First-principles data

Task: estimate the WC result for the (10-11) surface of Al (R-3m) (17.5 Å film).
Answer: density of states within about 0.2 eV of the Fermi level 0.269 states/eV per atom

Task: estimate the DFT-PBEsol result for Co5 Ni1 (P2/m, no. 10).
Answer: density of states within about 0.2 eV of the Fermi level 1.095 states/eV per atom, spin polarisation near the Fermi level -72.40 % and largest spin moment on one atom 1.651 μB

Task: estimate the r2SCAN+rVV10 result for the Co2 Mn1 Ni1(110) surface (Pmm2, no. 25) (slab thickness = 8.2 Å).
Answer: density of states within about 0.2 eV of the Fermi level 0.794 states/eV per atom, spin polarisation near the Fermi level -60.70 % and largest spin moment on one atom 3.813 μB

Task: estimate the DFT (LDA) result for a (110) slab of Ag1 Al2 Cu1 (approx. thickness 8 Å, Pd instead of the outermost Ag) (remark: doubtful).
Answer: density of states within about 0.2 eV of the Fermi level 0.326 states/eV per atom

Q: What does DFT-r2SCAN give for the (010) surface of NbW2Mo3 (Cmm2) (9.0 Å film)?
A: The density of states within about 0.2 eV of the Fermi level is 0.782 states/eV per atom.

Task: estimate the DFT (LDA) result for a nanosheet of Cr1 S3 Sb1 (P3m1, no. 156) (number of layers: 1).
Answer: density of states within about 0.2 eV of the Fermi level 0.480 states/eV per atom, spin polarisation near the Fermi level 87.28 % and largest spin moment on one atom 2.869 μB

Q: What does DFT-PBE give for a (101̄0) slab of As2 Mn1 Nb1 (approx. thickness 9 Å, Sn instead of the outermost As)?
A: The density of states within about 0.2 eV of the Fermi level is 0.827 states/eV per atom, the spin polarisation near the Fermi level is -15.80 % and the largest spin moment on one atom is 3.282 μB.

Q: What does WC give for a (111) slab of Ag1 Al3 (with a thickness of about 9 Å) (remark: doubtful)?
A: The density of states within about 0.2 eV of the Fermi level is 0.358 states/eV per atom.

Task: estimate the DFT-PBE result for a (010) slab of Al1 Ba2 Sb1 (~10 Å thick, indexed on the ordered crystal's axes, outermost Sb replaced by P).
Answer: density of states within about 0.2 eV of the Fermi level 0.864 states/eV per atom

Q: What does DFT-PBEsol give for the FeSi-type CrSi(001) surface (slab thickness = 4.5 Å) (remark: doubtful)?
A: The density of states within about 0.2 eV of the Fermi level is 0.593 states/eV per atom.

Q: What does DFT-PBEsol give for the O2 Ru1(110) surface (Pa3̄, no. 205) (slab thickness = 6.8 Å)?
A: The density of states within about 0.2 eV of the Fermi level is 0.613 states/eV per atom.

Task: estimate the DFT-PBE result for the Mn1 P4 Rh1(110) surface (P2/m, no. 10) (slab thickness = 7.3 Å) (remark: doubtful).
Answer: density of states within about 0.2 eV of the Fermi level 0.629 states/eV per atom

Task: estimate the PBE+D3(BJ) result for a nanosheet of alpha-AgF₂ (number of layers: 1).
Answer: density of states within about 0.2 eV of the Fermi level 0.849 states/eV per atom

Task: estimate the DFT-PBEsol result for the B2 C1 Lu1 Ni2(100) surface (I4/mmm, no. 139) (slab thickness = 8.7 Å).
Answer: density of states within about 0.2 eV of the Fermi level 0.571 states/eV per atom

Q: What does DFT-PBEsol give for the C1 Hf1 N1 Zr1(112̄0) surface (R3m, no. 160) (slab thickness = 9.7 Å)?
A: The density of states within about 0.2 eV of the Fermi level is 0.380 states/eV per atom.

Q: What does DFT-PBEsol give for Fe1 Pt1 (R3̄m, no. 166)?
A: The density of states within about 0.2 eV of the Fermi level is 0.749 states/eV per atom, the mean Fermi velocity is 4.530 10⁵ m/s, the spin polarisation near the Fermi level is -49.21 % and the largest spin moment on one atom is 2.892 μB.
When Fe1 Pt1 (P4/mmm) is measured, the ordered moment is 2.8 μB (for Fe).

Task: estimate the revPBE result for the Hf1 N1 Ti1(100) surface (Cmmm, no. 65) (slab thickness = 13.9 Å).
Answer: density of states within about 0.2 eV of the Fermi level 0.606 states/eV per atom

Q: What does DFT-PBE give for TaWMo (P3m1)?
A: The density of states within about 0.2 eV of the Fermi level is 0.474 states/eV per atom.

Q: What does DFT-PBE give for the fcc Cu(111) surface (slab thickness = 16.8 Å)?
A: The density of states within about 0.2 eV of the Fermi level is 0.319 states/eV per atom.

Task: estimate the PW91 result for the ordered Zr₀.₅Ti₀.₅Si(010) surface (Pmc2₁, no. 26) (slab thickness = 15.4 Å).
Answer: density of states within about 0.2 eV of the Fermi level 0.633 states/eV per atom

Q: What does DFT (LDA) give for Hf2 S1 Se2 Te1 (Pm, no. 6) (remark: doubtful)?
A: The density of states within about 0.2 eV of the Fermi level is 0.117 states/eV per atom.

Task: estimate the DFT-PBE result for the (001) surface of Ta2NbC3 (I4/mmm) (20.0 Å film).
Answer: density of states within about 0.2 eV of the Fermi level 0.303 states/eV per atom

Task: estimate the DFT-PBE result for the Ir1 Mn3(101̄0) surface (P6₃/mmc, no. 194) (slab thickness = 4.5 Å) (remark: doubtful).
Answer: density of states within about 0.2 eV of the Fermi level 1.498 states/eV per atom

Q: What does DFT-PBEsol give for Ge1 Mo1 Si1 (I4mm, no. 107)?
A: The density of states within about 0.2 eV of the Fermi level is 0.125 states/eV per atom.

Q: What does DFT-PBEsol give for the Si2 Ta1(001) surface (I4/mmm, no. 139) (slab thickness = 4.1 Å)?
A: The density of states within about 0.2 eV of the Fermi level is 0.819 states/eV per atom.

Task: estimate the BLYP result for the δ′-Ti₂N(001) surface (slab thickness = 8.9 Å).
Answer: density of states within about 0.2 eV of the Fermi level 0.602 states/eV per atom

Q: What does DFT-PBEsol give for the (11-20) surface of Li4Cu2AgAl (R-3m) (6.4 Å film)?
A: The density of states within about 0.2 eV of the Fermi level is 0.441 states/eV per atom.

Q: What does DFT (LDA) give for a (110) slab of ordered InTe₀.₅Se₀.₅ (≈9-Å-thick layer, film plane {100} in the underlying cubic frame)?
A: The density of states within about 0.2 eV of the Fermi level is 0.445 states/eV per atom.

Q: What does PBE+D3(BJ) give for Ta1 Te4 W1 (Cm, no. 8)?
A: The density of states within about 0.2 eV of the Fermi level is 0.509 states/eV per atom.

Q: What does DFT-PBE give for the C1 Ge1 Si2(100) surface (P4̄m2, no. 115) (slab thickness = 15.6 Å)?
A: The density of states within about 0.2 eV of the Fermi level is 0.111 states/eV per atom.

Q: What does DFT-PBE give for SbNbS4 (P2/m)?
A: The density of states within about 0.2 eV of the Fermi level is 0.194 states/eV per atom.

Q: What does rev-vdW-DF2 give for ordered Ba₀.₂Sr₀.₈ (R3̄m, no. 166)?
A: The density of states within about 0.2 eV of the Fermi level is 1.214 states/eV per atom.